Simulation summary

crystal	space group	system	functional	remark	result	observed
MgCd4SSe4	Imm2, no. 44	-	DFT (PBEsol)	-	lattice constant a 4.257 Å; lattice constant b 4.260 Å; lattice constant c 29.81 Å; density 5.048 g/cm³; mean distance to the nearest neighbour 2.584 Å	-
SbAlPAs	R3m	-	r2SCAN meta-GGA	-	density of states within about 0.2 eV of the Fermi level 0.351 states/eV per atom	-
VCuO4	Imma	+3% uniaxial strain along [001], other dimensions held	DFT-LDA	doubtful: the gap is so narrow that the bands may be crossed or inverted	calculated smallest direct gap 0.430 eV	-
Cd2HgZnTe4	P3m1	P3m1 order with 40% unlike pairs	DFT-LDA	doubtful: it includes the strain energy of another functional's geometry	energy relative to the P3m1 order with 20% unlike pairs 0.883 meV/atom	-
CaCu2VF8	I-4, no. 82	-	PBE+U	-	volume 12 Å³ per atom	-
C2GeSi5	Cm, no. 8	-	GFN1-xTB (tight binding)	without LO-TO splitting	top optical phonon 684 cm⁻¹	-
In2GaAs3	Imm2	-	DFT (PBEsol)	-	volume 26 Å³ per atom	-
Li2TaNbO6	R-3, no. 148	-	DFT (PBEsol)	-	mean electron mass 0.61 electron masses	-
Sn4Te3Se	R3m, no. 160	-	PET-OMat-S (machine-learned potential)	-	energy of formation -0.3 eV per atom	-
Si2CSn	Pmm2	at 5 GPa	DFT (PBEsol)	-	lattice constant a 3.163 Å; lattice constant b 3.886 Å; lattice constant c 5.366 Å; density 4.704 g/cm³; mean distance to the nearest neighbour 2.070 Å; shortest distance from Sn to its first shell of neighbours 2.202 Å	-
K2TiMoS6	P4/mmm, no. 123	at 6 GPa	DFT-LDA	-	density of states within about 0.2 eV of the Fermi level 0.480 states/eV per atom	-
HfTa2W2Cr	C2/m, no. 12	-	PET-OMat-S (machine-learned potential)	-	volume 17 Å³ per atom	-
BaAl4	I4/mmm	+1.5% biaxial strain in the (001) plane	DFT-LDA	-	lowest optical phonon at the zone centre (negative if imaginary) 68.57 cm⁻¹	-
ZrGeO4	I-4m2, no. 119	-	SevenNet-0 (machine-learned potential)	-	volume 13 Å³ per atom	ZrGeO4 (I41/a): volume = 10.41 Å³/atom (diffraction)
Lu2FeCoC2	Pmmm, no. 47	-1.2% biaxial strain in the (100) plane	PET-OMat-S (machine-learned potential)	-	energy relative to the unstrained cell 4.319 meV/atom; mean in-plane stress, positive in tension -4.170 GPa	-
Cs2PbSnI6	Pmc21	+0.75% biaxial strain in the (001) plane	HSE06@PBE	-	calculated smallest direct gap 2.778 eV	CsPb0.5Sn0.5I3 (alloy, Pnma): band gap = 1.34 eV (film, optical absorption)
Fe2Ni2O	Cmmm, no. 65	+0.75% uniaxial strain along [001]	DFT (PBEsol)	-	longest distance from Ni to its first shell of neighbours 1.913 Å; mean transverse strain -0.221 %	-
CdZn2S3	P3m1, no. 156	-3% uniaxial strain along [11-20]	CHGNet 0.3.0 (machine-learned potential)	-	energy relative to the unstrained cell 2.880 meV/atom; uniaxial stress, positive in tension -1.384 GPa	-
HfZrS2Se2	Pm, no. 6	+1.6% uniaxial strain along [010]	PET-OMat-S+D3(BJ) (machine-learned potential)	-	energy relative to the unstrained cell 2.071 meV/atom; uniaxial stress, positive in tension 1.778 GPa	-
cubic GeTe	-	-	HSE06 hybrid DFT	-	calculated smallest direct gap 0.448 eV	-
PdRu3	Pm-3m	-	DFT (PBEsol)	-	bulk modulus 310 GPa	-
BaSnO3	Pm-3m, no. 221	on the lattice of BaPbO3	DFT (PBEsol)	doubtful	density of states within about 0.2 eV of the Fermi level 0.023 states/eV per atom	-
TaV2NbSi4	Pmmm	at 12 GPa	r2SCAN meta-GGA	-	density of states within about 0.2 eV of the Fermi level 0.578 states/eV per atom	-
B2NP	P-6m2, no. 187	-	vdW-DF2	-	hole mass (harmonic mean over directions) 0.184 m_e	-